Calculations on Ca₂Mg₂Si₃Ge₃ (space group Pm) with r2SCAN yield a volume of 23 Å³/atom. With MACE-MPA-0 (machine-learned potential), we obtain for TaNb₃N₄O₄ (space group Cm) a volume of 14 Å³/atom. Calculations on orthorhombic tridymite (silicon(IV) oxide) (space group C222₁) (+1.6% [100] uniaxial strain) with r2SCAN yield a volume of 15 Å³/atom. In the lab, unstrained SiO2 (C2221) shows a volume of 15.08 Å³/atom (diffraction). With r2SCAN, we obtain for zirconium dialuminide (space group P6/mmm) a volume of 18 Å³/atom. Calculations on LaCuAs (space group P6̄m2) with MS-B86bl yield a volume of 21 Å³/atom. With optB86b-vdW, we obtain for YScSe₂ (space group R3m) a volume of 22 Å³/atom. Calculations on InGa₂AlSb₂As₂ (space group Cm) with LDA yield a volume of 26 Å³/atom. Calculations on Cu₂Ni₃Sn₂ (space group R3̄m) with HISS+SOC yield a volume of 14 Å³/atom. Calculations on CdAu₅Ag₂ (space group Immm) with PBEsol yield a volume of 17 Å³/atom. Calculations on HfPdCuSn₂ (space group I4̄m2) with HSE12s+SOC yield a volume of 19 Å³/atom. With r2SCAN, we obtain for CaZrN₂ (space group R3̄m) (external pressure of 12 GPa) a volume of 13 Å³/atom. With r2SCAN, we obtain for GaAl₃N₃P (space group Amm2) a volume of 13 Å³/atom.